Computed values

r2SCAN+D4 gives MgLa4Zn (P4/mmm) a theoretical E_gap of 0.00 eV.
r2SCAN gives orthorhombic CaLaIrRuSn2 (Pmm2, No. 25) a theoretical E_gap of 0.00 eV.
HSE06 gives A15 Nb3Rh (ε_[110] = -1%, uniaxial) a theoretical E_gap of 0.00 eV. When unstrained Nb3Rh (A15, Pm-3n) is measured, the band gap is 0 eV (a metal, no gap).
HSE06+D3(BJ) gives rhombohedral HfSnPtSe6 (R3, No. 146) (+1.2% (0001) biaxial strain) a theoretical E_gap of 0.92 eV.
HSE06 predicts that trigonal Ga2AlN2As (P3m1, No. 156) (at 6 GPa) has a theoretical E_gap of 0.00 eV.
evGW@r2SCAN predicts that MgCd3SeTe3 (Amm2) has a theoretical E_gap of 1.96 eV.
PBE0 gives monoclinic RbAsH2 (Cm, No. 8) (with the lattice vectors of CsAsH2) a theoretical E_gap of 2.83 eV.
LDA gives Zn2GaAl3O8 (R-3m) (+1.2% biaxial strain in the (0001) plane) a theoretical E_gap of 3.40 eV.
LDA gives tetragonal Zr4GaSi (I422, No. 97) a theoretical E_gap of 0.00 eV.
HSE06 gives monoclinic Ag2CrInO4 (C2/m, No. 12) (remark: not the ground state) a theoretical E_gap of 2.19 eV.
HISS+SOC predicts that cubic PdSiTe (F-43m, No. 216) (with the lattice vectors of PdGeTe) has a theoretical E_gap of 0.00 eV.
DD-PBE0 gives orthorhombic K2MgH3F (Immm, No. 71) (-1% (001) biaxial strain) a theoretical E_gap of 6.37 eV.
rMS-RPBEl gives monoclinic FeNi2Te4 (C2/m, No. 12) (+3% (001) biaxial strain) a theoretical E_gap of 0.00 eV.
HSE06 predicts that trigonal GaB2P3 (P3m1, No. 156) has a theoretical E_gap of 0.68 eV.
HSE06 gives monoclinic Ba2SrCaS4 (P2/m, No. 10) (ε_[100] = +2.25%, uniaxial) a theoretical E_gap of 3.11 eV.
M06 predicts that orthorhombic K2PtS2 (Immm, No. 71) (+1% (010) biaxial strain) has a theoretical E_gap of 3.45 eV.
LDA predicts that cubic LiZrRuAs (F-43m, No. 216) has a theoretical E_gap of 0.72 eV.
TASK predicts that trigonal In2Al4P5As (P3m1, No. 156) has a theoretical E_gap of 1.95 eV.
LDA predicts that trigonal TiReS3Se (P3m1, No. 156) has a theoretical E_gap of 0.00 eV.
HSE06 gives monoclinic Si2GeSn (Cm, No. 8) a theoretical E_gap of 0.00 eV.
PBEsol gives rhombohedral In3Al4P6As (R3m, No. 160) a theoretical E_gap of 1.10 eV.
r2SCAN+D3(BJ) gives rhombohedral CuYTe2 (R3m, No. 160) a theoretical E_gap of 0.38 eV. As measured, CuYTe2 (low-temperature trigonal, P-3m1) has a band gap of 0.6 eV (ceramic).
HSE06 predicts that tetragonal RbF2 (I4/mmm, No. 139) (+3% strain along [100], no Poisson relaxation) has a theoretical E_gap of 0.00 eV.
rev-vdW-DF2 predicts that monoclinic Li3PSe3S (Cm, No. 8) has a theoretical E_gap of 1.85 eV.